Simulation summary

Compound & Symmetry & Case & Theory & Theoretical bandgap energy [eV] & measured \\
\hline
TiSnPtS6 & #8 & two-dimensional crystal, 1 ML & HSEsol & 1.72 & - \\
InGa4P4Sb(100) & #44 & 7.9 Å thick film & GGA-PBEsol & 1.06 & - \\
PdNiSn & #11 & - & HSE & 0.00 & - \\
BiVO4 & Pbcn & (010) surface, 11.9 Å film & HSE & 4.02 & - \\
Sc2RuZn2 & #139 & - & r²SCAN+SOC & 0.00 & - \\
ScSeS(010) & #2 & 9.6 Å thick film & r²SCAN & 1.78 & - \\
tetragonal iron disilicide(110) & - & 9.5 Å thick film & r²SCAN & 0.00 & bulk FeSi2 (β, Cmce): band gap 0.87 eV (pseudo-direct, approximate) \\
Nb4WSi3 & #140 & - & SCAN+rVV10 & 0.00 & - \\
Na2CN2 (disodium cyanamide) & #12 & (100)-oriented surface, 9.5 Å thick film & sX-LDA & 2.87 & - \\
SrMgPd2Ga & I-4m2 & - & HISS+SOC & 0.00 & - \\
ordered Ba2.5Ca0.5Mg2(101) & #123 & 16.7 Å thick film & HSE & 0.00 & - \\
BeZnS2 & Pna21 & (100) surface, 15.5 Å film & HISS & 4.86 & - \\
In3Ga2As2Sb3(100) & #119 & 8.7 Å thick film & HSE & 0.92 & - \\
ordered CdSe0.25S0.75 & #215 & - & HSE06@PBE & 1.84 & - \\
SnAs2Te4 & #12 & - & HSE & 0.43 & - \\
La3Bi7(100) & #65 & 9.7 Å thick film & HSE & 0.00 & - \\
MnSeF & #156 & two-dimensional crystal, 2-layer & HSE & 0.00 & - \\
Au5Cu4Ga2 & C2/m & (100) surface, 8.5 Å film & optB88-vdW & 0.00 & - \\
BaMg2AuZn(100) & #107 & 9.0 Å thick film & MS1 & 0.00 & - \\
AuCu2 & #141 & - & GGA-PBEsol & 0.00 & - \\
BaAu2GaAl & #129 & - & r²SCAN & 0.00 & - \\
MgCd4Se5 & - & (010) film, about 9 Å thick ({110} on the underlying cubic axes), with Te for the outermost Se & r²SCAN & 1.80 & - \\
Cs2PbCl2Br2 & #139 & - & HSE & 3.34 & - \\
V3Ru & Cmcm & - & GGA-PBEsol & 0.00 & - \\
Co4Hf2SiGe3 & #38 & - & r²SCAN & 0.00 & - \\
MoWS2Se2 & P2/m & - & B3PW91 & 1.95 & MoWS2Se2 (alloy, P63/mmc): optical gap 1.74 eV (nanostructure, UV-Vis absorbance) \\
CsKMgSnS4 & #23 & - & PBE0-1/3 & 4.94 & - \\
WPt2Ni & - & (100) film, about 10 Å thick ({110} on the underlying tetragonal axes), with Mn for the outermost Ni & HSE & 0.00 & - \\
ScHfAu4 & C2/m & (010) surface, 5.3 Å film & HSE & 0.00 & - \\
Mn4AlC2As(11-20) & #187 & 7.3 Å thick film & HISS & 0.00 & - \\
Li9BiSb2 & #71 & - & evGW0@r²SCAN & 1.26 & - \\
Ni4Cu & #87 & - & r²SCAN & 0.00 & - \\